DFT results

| Crystal | Symmetry | Case | Functional | V/N [Å3/atom] | experiment |
|---|---|---|---|---|---|
| monoclinic SbAlO₃ | Cm, monoclinic | - | DFT-PBEsol | 11.7 | - |
| monoclinic Au₂Ag₂Pt | Cm, monoclinic | - | DFT-PBEsol | 16.4 | - |
| rhombohedral Ir₃Ce | R3̄m, rhombohedral | uniaxially strained by -1.6% along [112̄0] | BEEF-vdW | 18.2 | unstrained Ir3Ce (R-3m): volume 17.65 Å³/atom (diffraction) |
| monoclinic Ti₂ZrPbO₇ | P2₁/m, monoclinic | - | DFT-r2SCAN | 13.0 | - |
| TaW2 | P63/mmc | - | DFT-r2SCAN | 17.3 | - |
| SnCdZn5O7 | R3m | - | MACE-MPA-0 (machine-learned potential) | 13.7 | - |
| CdHgSTe | P3m1 | - | DFT-PBEsol | 29.6 | - |
| orthorhombic PtCo₅WTi | Pmm2, orthorhombic | - | vdW-DF-cx | 11.8 | - |